Fe2Co3Mn (space group P4mm) by BLYP => density of states within about 0.2 eV of the Fermi level 1.491 states/eV per atom, spin polarisation near the Fermi level -16.80 %, largest spin moment on one atom 2.536 μB
Al5P2AsSb2 (space group R3m), -2% biaxial strain in the (0001) plane by HISS+SOC => volume 23.3 Å³ per atom
SnGeSi4 (space group Imm2), 0.5 GPa by M05-2X => computed smallest direct gap 2.662 eV
hexagonal close-packed Zn, unrelaxed symmetry: Cmcm by MACE-MPA-0 (machine-learned potential) => energy relative to the hcp structure 0.00 meV/atom
Nb2PdSi2 (space group Immm), -0.75% [100] uniaxial strain by PBEsol => volume 15.0 Å³ per atom
HfCoPt2 (space group P4/mmm) by PBEsol+SOC => density of states within about 0.4 eV of the Fermi level 0.639 states/eV per atom, largest spin moment on one atom 0.869 μB, largest orbital moment on one atom, in size 0.020 μB
TiTe2 (space group P63mc) by PBEsol+DMFT => largest lasting moment of a d shell in the paramagnet 0.114 μB, largest instantaneous moment of a d shell 1.542 μB, mass enhancement of the quasiparticles 1.153
NbVF6 (space group I4/mmm) by PBEsol => lattice constant a 5.642 Å, lattice constant c 7.916 Å, density 3.398 g/cm³, mean distance to the nearest neighbour 1.980 Å
Ca2PtIn (space group P4/mmm) by OFR2 => volume 23.7 Å³ per atom
SrAu (space group R-3m) by PET-MAD-S 1.6 (machine-learned potential) (remark: without LO-TO splitting) => highest zone-center phonon 139 cm⁻¹
Li2BaO2 (space group P-3m1) by PBEsol => shear modulus (Hill average) 24.15 GPa, Young's modulus (Hill average) 64.88 GPa, elastic constant C11 85.49 GPa, elastic constant C12 50.14 GPa, elastic constant C13 52.58 GPa
ZrAgSi (space group P-6m2) by HSE06 => computed band gap 0.00 eV
CuAuCdGeS3Te (space group P1) by HSE06 => lowest optical phonon at the zone centre (negative if imaginary) 24.18 cm⁻¹
MgLaAu2Zn2 (space group P-3m1) by revTPSS => volume 19.8 Å³ per atom
Cd3Hg2SeTe4 (space group R3m), under biaxial strain of -2.4% in the (10-10) plane by PBEsol => lowest optical phonon at the zone centre (negative if imaginary) 14.78 cm⁻¹
CdZn3O4 (space group R-3m), same cell size and shape as MgZn3O4 by mBJ => computed band gap 2.33 eV; vs expt.: CdZn3O4 (alloy, P63mc): band gap = 2.46 eV (film, near-band-edge luminescence)
Co3CuN (space group Pm-3m) by HSE06 => volume 10.6 Å³ per atom
HfWGa4 (space group F-43m) by HSE06 => volume 15.7 Å³ per atom
CrB3 (space group R-3m) by r2SCAN+rVV10 (remark: doubtful: the average over energy may be far from the value at the Fermi level itself, and can even change the other way) => density of states within about 0.2 eV of the Fermi level 0.160 states/eV per atom
Zn2Sb2O7 (space group C2/c) by r²SCAN => electron effective mass 0.29 electron masses
hexagonal WO3 (space group P6/mmm) by HSE12s+SOC => volume 14.5 Å³ per atom; vs expt.: volume = 14.99 Å³/atom (diffraction)
MgZnS2 (space group Pna21) by LDA => volume 20.3 Å³ per atom
CrGeN2 (space group P63/mmc) by r²SCAN => lowest optical phonon at the zone centre (negative if imaginary) -343.9 cm⁻¹
BeO (space group F-43m), -1% biaxial strain in the (110) plane by HSE06+BSE => binding energy of the lowest direct exciton 0.633 eV, energy of the lowest bright exciton 8.961 eV, refractive index at 589 nm with excitons 1.820; vs expt.: unstrained BeO (bromellite (wurtzite type), P63mc): refractive index = 1.719 (at 589 nm); unstrained BeO (wurtzite, P63mc): exciton binding energy = 175 meV